Calculated properties

DFT-r2SCAN run on La2Sb (space group I4/mmm) finished: mean atomic volume = 33 A^3/atom [observed: volume = 32.32 Å³/atom (diffraction)]
AM05 run on Cs3RbOBr2 (space group Immm) finished: mean atomic volume = 40 A^3/atom
DFT-PBEsol run on gallium bismuthide (space group I4/m), at p = 1 GPa finished: mean atomic volume = 25 A^3/atom
DFT (LDA) run on RbZnCoH6 (space group P312) finished: mean atomic volume = 11 A^3/atom
MACE-MPA-0 (machine-learned potential) run on Sr3MgFe2O9 (space group P-3m1), -1.5% biaxial strain parallel to (0001) finished: mean atomic volume = 12 A^3/atom
BEEF-vdW run on ZrSn2PtSe8 (space group P2/m), at p = 1 GPa finished: mean atomic volume = 26 A^3/atom
PET-OMat-S (machine-learned potential) run on Pt2Al3 (space group P-3m1), -2.4% uniaxial strain along [0001] finished: mean atomic volume = 16 A^3/atom
PET-MAD-S 1.6 (machine-learned potential) run on Nb2TaSiGe5 (space group C2) finished: mean atomic volume = 16 A^3/atom
BLYP+D3(BJ) run on Zn5S2SeTe2 (space group Cm) finished: mean atomic volume = 23 A^3/atom
AM05 run on BaNbS3 (space group Pm-3m), +1% biaxial strain parallel to (001) finished: mean atomic volume = 23 A^3/atom
PET-OMat-S (machine-learned potential) run on SrB6 (space group Pm-3m) finished: mean atomic volume = 11 A^3/atom
DFT-r2SCAN run on HfGe (space group Immm) finished: mean atomic volume = 19 A^3/atom
DFT-r2SCAN run on Pd5AuIn3 (space group P63/mcm), at p = 2.5 GPa finished: mean atomic volume = 17 A^3/atom
DFT-PBEsol run on Cs2RuF6 (space group Fm-3m) finished: mean atomic volume = 20 A^3/atom
HSE12 run on NiAs-type niobium monosulfide, uniaxially strained by +3% along [1-100] finished: mean atomic volume = 15 A^3/atom [observed: unstrained NbS (P63/mmc): volume = 15.42 Å³/atom (diffraction)]
DFT-PBEsol run on Cs2MgSi (space group Cmcm) finished: mean atomic volume = 40 A^3/atom
optB88-vdW run on La5AuS8 (space group I-4) finished: mean atomic volume = 24 A^3/atom
DFT-PBEsol run on TlCuTiS3 (space group P21/m) finished: mean atomic volume = 20 A^3/atom
HISS run on V4ZnAlC2 (space group P-6m2), uniaxially strained by +2% along [1-100] finished: mean atomic volume = 12 A^3/atom
EAM (force field) run on TaW3 (space group Immm) finished: mean atomic volume = 16 A^3/atom
DFT-PBEsol run on Si5Ge3Sn2 (space group Cm), uniaxially strained by +0.75% along [001] finished: mean atomic volume = 23 A^3/atom
PET-OMat-S+D3(BJ) (machine-learned potential) run on K2AgLaCl6 (space group Fm-3m) finished: mean atomic volume = 32 A^3/atom
PET-OMat-S (machine-learned potential) run on Fe5Al3 (space group Cmmm), uniaxially strained by -1.5% along [001] finished: mean atomic volume = 12 A^3/atom
PET-MAD-S 1.6 (machine-learned potential) run on PdAuAl2 (space group C2/m) finished: mean atomic volume = 16 A^3/atom
MACE-MPA-0 (machine-learned potential) run on Hf3ZrP4O2 (space group Amm2) finished: mean atomic volume = 26 A^3/atom
DFT-r2SCAN run on Pb7SSe5Te (space group R3m), uniaxially strained by -1.5% along [0001] finished: mean atomic volume = 30 A^3/atom
mBEEF run on GaNbO4 (space group Pnc2) finished: mean atomic volume = 11 A^3/atom [observed: GaNbO4 (C2): volume = 12.59 Å³/atom (diffraction)]
DFT-PBEsol run on RuWO5 (space group C2/c) finished: mean atomic volume = 15 A^3/atom
r2SCAN+D3(BJ) run on C18H4Cl4N4S4 (space group P-1), at p = 1 GPa finished: mean atomic volume = 13 A^3/atom [observed: C18H4Cl4N4S4 (P-1) at ambient pressure: volume = 13.47 Å³/atom (93 K, diffraction)]
SevenNet-0 (machine-learned potential) run on chromium(III) telluride (space group R-3) finished: mean atomic volume = 25 A^3/atom [observed: Cr2Te3 (P-31c): volume = 24.27 Å³/atom (diffraction)]
PET-OMat-S (machine-learned potential) run on RhBiTe (space group P213), at p = 3 GPa finished: mean atomic volume = 23 A^3/atom
DFT-r2SCAN run on Sr3Sc2ZrO9 (space group P-3m1) finished: mean atomic volume = 14 A^3/atom